## rutile SnO₂ (P4₂/mnm), -2% uniaxial strain along [100]
MACE-MPA-0 (machine-learned potential) results
cell volume per atom: 12.5 A^3/atom
experiment: unstrained SnO2 (P42/mnm): volume = 11.91 Å³/atom (diffraction)

## Mn-Fe-Co-Ni compound MnFe₂CoNi₈ (Pmm2), -2.4% uniaxial strain along [010]
RPBE results
density of electronic states g(E) within roughly 0.4 eV on either side of the Fermi level: 0.800 states/eV per atom
spin polarisation of the electronic states near the Fermi level: -42.61 %
maximum site-projected spin moment: 3.373 μB

## As1 Ga1 In1 P1 (Pmm2), +0.5% biaxial strain in the (100) plane
DFT-PBE results
frequency of the lowest Γ-point optical mode (negative values denote imaginary frequencies): 61.55 cm-1

## molybdenum ruthenium nitride MoRuN₂ (P-3m1)
DFT-PBE results
calculated VBM–CBM gap: 0.00 eV

## MgAgZnSn (F-43m)
PET-OMAD-S (machine-learned potential) results
remark: without LO-TO splitting
highest-frequency Γ mode without LO–TO splitting: 181 cm-1

## yttrium scandium aluminum nitride YScAl₄N₆ (Cm), +1.5% biaxial strain in the (001) plane
PET-MAD-S 1.6 (machine-learned potential) results
cell volume per atom: 10.1 A^3/atom

## As1 Ga2 In1 Sb2 (P3m1), +1% biaxial strain in the (11-20) plane
SCAN results
density of electronic states g(E) within roughly 0.2 eV on either side of the Fermi level: 0.077 states/eV per atom

## half-Heusler NbCoSb (F-43m)
DFT (r2SCAN) results
remark: without LO-TO splitting
highest-frequency Γ mode without LO–TO splitting: 226 cm-1

## tin oxide SnO, ultrathin sheet, -1% biaxial strain in its plane
hybrid DFT (HSE06) results
CBM depth below vacuum: 2.69 eV

## Be4 Hg1 S1 Se4 (Imm2)
PET-MAD-S 1.6 (machine-learned potential) results
remark: without LO-TO splitting
highest-frequency Γ mode without LO–TO splitting: 588 cm-1

## gold ruthenium vanadium oxide AuRuV₂O₇ (C2)
optB88-vdW results
maximum site-projected spin moment: 0.746 μB

## Ge1 Si5 (Imm2), at 6 GPa
PBE+SOC results
calculated Eg (direct): 0.916 eV

## ScGa2AlO6 (R3)
DFT-PBEsol results
mass per unit volume: 5.149 g/cm³
mean NN distance: 1.926 Å
unit cell dimension a: 5.025 Å
unit-cell edge length c: 13.60 Å
mean distance d_avg of the 6 nearest atoms from the Sc site: 2.105 Å

## As5 Ga4 In2 Sb1 (P3m1), -2% uniaxial strain along [11-20]
PET-OMat-S (machine-learned potential) results
cell volume per atom: 26.5 A^3/atom

## Mg2CdO3 (P-3m1)
MACE-MPA-0 (machine-learned potential) results
cell volume per atom: 10.9 A^3/atom

## Hf-Nb-W-Mo compound HfNbW₂Mo₂ (Imm2), on the lattice of HfZrW2Mo2
DFT (r2SCAN) results
density of electronic states g(E) within roughly 0.2 eV on either side of the Fermi level: 0.499 states/eV per atom

## Ge1 Si1 V1 (I4mm)
PET-OMat-S (machine-learned potential) results
formation energy from the elements: -0.22 eV/atom

## ordered In₀.₇₅Ga₀.₂₅P (Pm)
MACE-MPA-0+D3(BJ) (machine-learned potential) results
cell volume per atom: 24.4 A^3/atom

## SnGe2O6 (C2), +1% biaxial strain in the (010) plane
DFT (LDA) results
remark: doubtful: it relaxed to a cell whose proportions differ from the given one's by over 8%
cell volume per atom: 13.3 A^3/atom

## antiperovskite Sr3NSb (Pm-3m)
DFT (r2SCAN) results
cell volume per atom: 28.0 A^3/atom

## Ge1 O2 (I-4m2)
DFT-PBE results
unit cell dimension a: 9.127 Å
unit-cell edge length c: 5.118 Å
mass per unit volume: 3.260 g/cm³
mean NN distance: 1.780 Å
shortest O–neighbor distance in the first coordination shell: 1.777 Å
maximum first-shell bond length around oxygen: 1.786 Å
experiment: Ge1 O2 (phase not stated): density = 4.28 g/cm³

## hafnium oxide HfO₂ (P4₂/nmc)
TASK results
calculated VBM–CBM gap: 5.92 eV
experiment: HfO2 (phase not stated): band gap = 5.5 eV (bulk)

## magnesium antimonide Mg₃Sb₂ (P-3m1)
PET-OMAD-S (machine-learned potential) results
formation energy from the elements: -0.38 eV/atom
experiment: formation enthalpy = -68 kcal/mol, or -0.59 eV/atom

## Al3 As1 P1 Sb1 (P3m1)
DFT-PBEsol results
formation energy from the elements: -0.32 eV/atom

## CoNiCu (Imm2), +3% biaxial strain in the (100) plane
SevenNet-l3i5 (machine-learned potential) results
strain energy: 25.15 meV/atom
average in-plane normal stress (+ tensile, − compressive): 11.74 GPa

## zirconium niobium carbide ZrNbC₂ (R-3m), -0.75% uniaxial strain along [0001]
PET-MAD-S 1.6 (machine-learned potential) results
strain energy: 0.827 meV/atom
uniaxial stress (tension positive): -2.843 GPa

## Cd2SeSO6 (Pm)
DFT (r2SCAN) results
calculated Eg (direct): 3.708 eV

## M'-LuTaO4 (P2/c), +0.5% uniaxial strain along [010]
DFT (r2SCAN) results
unit cell dimension a: 5.063 Å
cell length b: 5.450 Å
unit-cell edge length c: 5.245 Å
mass per unit volume: 9.688 g/cm³
mean NN distance: 1.971 Å
shortest Ta–neighbor distance in the first coordination shell: 1.875 Å
experiment: LuTaO4 (M'-type fergusonite, P2/a, P2/c): a = 5.237, b = 5.424, c = 5.058 Å (ceramic, P2/a setting, powder XRD, on the paper's own axes); unstrained LuTaO4 (phase not stated): density = 9.75 g/cm³

## bismuth chloride BiCl₃ (Pm-3m), +2% biaxial strain in the (001) plane, other dimensions held
DFT-PBE results
calculated VBM–CBM gap: 1.30 eV

## indium aluminum selenide InAlSe₃ (Cm)
HSEsol results
calculated VBM–CBM gap: 1.04 eV

## Ru4GeSi3 (R3)
MACE-MPA-0 (machine-learned potential) results
formation energy from the elements: -0.56 eV/atom

## high quartz (SiO₂), +1% uniaxial strain along [11-20]
Vashishta (force field) results
cell volume per atom: 13.4 A^3/atom
experiment: unstrained SiO2 (P6222): volume = 13.23 Å³/atom (diffraction)